Computed values

rhombohedral As$_{5}$Ga$_{3}$In$_{3}$P in R3, +1% uniaxial strain along [0001]
functional: r2SCAN
volume per atom: 25.3 A^3/atom

Pb3MgTeSSe2 in C2/m
functional: r2SCAN
volume per atom: 27.9 A^3/atom

VS in Pnma, -2.4% biaxial strain in the (010) plane
functional: CHGNet 0.3.0 (machine-learned potential)
volume per atom: 13.3 A^3/atom
expt.: unstrained VS (Pnma): volume 14.11 Å³/atom (diffraction)

trigonal NaLiZnO$_{2}$ (sodium lithium zinc oxide) in P3m1, -1.2% uniaxial strain along [0001]
functional: HSE06
volume per atom: 10.8 A^3/atom

NaTiSe4 in P21/c, +1% biaxial strain in the (010) plane
functional: HSE06
volume per atom: 25.5 A^3/atom
expt.: unstrained NaTiSe4 (P21/c): volume 23.86 Å³/atom (diffraction)

trigonal Pb$_{2}$SeTe in P3m1
functional: PBEsol
volume per atom: 38.6 A^3/atom

tetragonal Hf-Fe-Al compound HfFeAl$_{5}$ in P4/mmm, -3.6% biaxial strain in the (110) plane
functional: PBEsol
volume per atom: 15.2 A^3/atom

rhombohedral Bi$_{2}$ITe in R$\bar{3}$m, -2.4% biaxial strain in the (0001) plane
functional: r²SCAN+D3(BJ)
volume per atom: 37.6 A^3/atom

rhombohedral Hg$_{2}$S$_{3}$Te$_{2}$Zn$_{3}$ in R3m
functional: PBEsol
volume per atom: 25.1 A^3/atom

tetragonal YPb$_{2}$TaO$_{6}$ (yttrium lead tantalum oxide) in I4/m, at 6 GPa
functional: r2SCAN
volume per atom: 13.9 A^3/atom

tetragonal NaAgC$_{2}$ (sodium silver carbide) in P4$_{2}$/mmc
functional: r2SCAN
volume per atom: 21.8 A^3/atom

1T-tin diselenide in P$\bar{3}$m1
functional: PBEsol
volume per atom: 25.8 A^3/atom
expt.: volume 25.73 Å³/atom (diffraction)

tetragonal HfRh$_{4}$In$_{2}$Si (hafnium rhodium indium silicide) in P4/mmm, -1% biaxial strain in the (001) plane
functional: HSEsol
volume per atom: 15.0 A^3/atom

rhombohedral TlAlF$_{6}$ (thallium aluminum fluoride) in R$\bar{3}$
functional: vdW-DF-cx
volume per atom: 12.5 A^3/atom

monoclinic SSe$_{2}$TeZn$_{4}$ in Cm, -2.4% uniaxial strain along [010]
functional: Stillinger-Weber (force field)
volume per atom: 23.4 A^3/atom

tetragonal K$_{2}$NiCl$_{5}$ (potassium nickel chloride) in I4mm
functional: HISS
volume per atom: 28.1 A^3/atom